With HSE06@PBE, we obtain for nitratine (NaNO3) (R-3c, #167) (pressure: 6 GPa) a computed band gap of 5.2 eV.
Calculations on WTaS4 (P-6m2) (at 1.5 GPa) with LDA yield a density of electronic states g(E) within roughly 0.2 eV on either side of the Fermi level of 0.392 states/eV per atom.
With PBE, we obtain for Sn2FeMn5 (Amm2, #38) (pressure: 5 GPa) a computed band gap of 0.0 eV.
With LDA, we obtain for Nb7ZrN8 (C2/m, #12) a density of electronic states g(E) within roughly 0.4 eV on either side of the Fermi level of 0.376 states/eV per atom.
Calculations on AlIn4N4As (Imm2, #44) with rev-vdW-DF2 yield a density of electronic states g(E) within roughly 0.2 eV on either side of the Fermi level of 0.152 states/eV per atom.
Calculations on Ni3SO6 (R3, #146) (same cell size and shape as Ni3SeO6) with r2SCAN (remark: without LO-TO splitting) yield a highest-frequency Γ mode without LO–TO splitting of 681 cm⁻¹.
With optB88-vdW, we obtain for GaInSeTe (P-3m1, #164) ((0001) in-plane biaxial strain of +2%, no out-of-plane cell relaxation) an E_strained − E_unstrained of 5.913 meV per atom and an average of the two in-plane principal stresses (tension taken as positive) of 1.454 GPa.
With MACE-MPA-0 (machine-learned potential), we obtain for wurtzite GaN (P6_3mc, #186) (+1.5% biaxial strain parallel to (0001)) a volume of 12 Å^3/atom. When unstrained GaN (P63mc) is measured, the volume is 11.52 Å³/atom (diffraction).
With PBEsol, we obtain for Cd3MgS2Se2 (Cmm2) a conduction-band effective mass of 0.13 m0.
With r2SCAN+rVV10, we obtain for cubic BAs (F-43m) a calculated density of 5.232 g/cm3, a mean distance to the closest neighbouring atom of 2.067 Å, an a-axis lattice constant of 4.775 Å and an average of the 3 shortest interatomic distances from the As site of 2.067 Å. When it is measured, the density is 5.22 g/cm³ and a = 4.777 Å (cubic, 298 K).
With PBE, we obtain for ordered ZnS0.5Se0.5 (P3m1, #156) (+1.5% uniaxial deformation along [11-20]) an E_strained − E_unstrained of 1.040 meV per atom and an axial stress under uniaxial loading (tensile positive) of 1.164 GPa.
Calculations on TiHfPb2O6 (P4mm, #99) with PBE yield an orientationally averaged effective hole mass (harmonic average) of 0.522 m0.